First-principles data

1. xenotime yttrium orthophosphate in I41/amd, no. 141: PBE cell volume per atom 12.3 Å³ per atom [observed: volume = 11.94 Å³/atom (diffraction)]
2. Y2Cr4Al3C3 in C2/m: r2SCAN cell volume per atom 13.8 Å³ per atom
3. CrO6RuSr2 in R-3, no. 148: r2SCAN maximum local moment m_max 2.15 Bohr magnetons, spontaneous magnetization 0.00 T, min(E_non-FM) − EFM -287 meV per magnetic atom
4. BeVSiO4 in Cmcm: r²SCAN+U enthalpy of formation -2.79 eV atom⁻¹
5. lutetium tellurate in P321, no. 150, start: r²SCAN: G₀W₀@r²SCAN lowest direct QP gap from one-shot GW starting from r2SCAN 6.03 eV, r2SCAN-based G0W0 direct–fundamental gap difference 0.19 eV
6. Mg2PtZr7 in P4/mmm, no. 123: r2SCAN cell volume per atom 22.0 Å³ per atom
7. TcO3 in Pm-3m: r2SCAN cell volume per atom 13.0 Å³ per atom
8. BiBO in C2, no. 5: r2SCAN high-frequency dielectric constant ε∞ (r2SCAN) 3.45 [observed: electronic permittivity = 2.9 (monoclinic, single crystal, along b, 300 K, polarized IR reflectivity)]
9. As2Ba2La in R-3m, no. 166: r²SCAN+rVV10 net spin moment 0.00 Bohr magnetons per atom
10. cubic thallium manganese trichloride: r²SCAN+rVV10 cell volume per atom 24.5 Å³ per atom
11. Al3Zn3Zr2 in Im-3m, no. 229: r2SCAN net spin moment 0.00 Bohr magnetons per atom
12. BOF in P21: r²SCAN+rVV10 net spin moment 0.00 Bohr magnetons per atom
13. Li2O6SiW in R3, no. 146: r2SCAN enthalpy of formation -2.50 eV atom⁻¹
14. NiPd2Cu in R-3m: r2SCAN ρ 10.48 g/cm3, energy above the convex hull of competing phases 52 meV atom⁻¹, cohesive energy 4.20 eV atom⁻¹, total DOS at the Fermi energy 0.73 per eV per atom
15. Ca3Te6Y2 in R-3m, no. 166: DD-r²SCANH with spin-orbit coupling computed energy band gap 1.92 eV
16. BiLaTe3 in R3m, no. 160: rev-vdW-DF2 cell volume per atom 36.6 Å³ per atom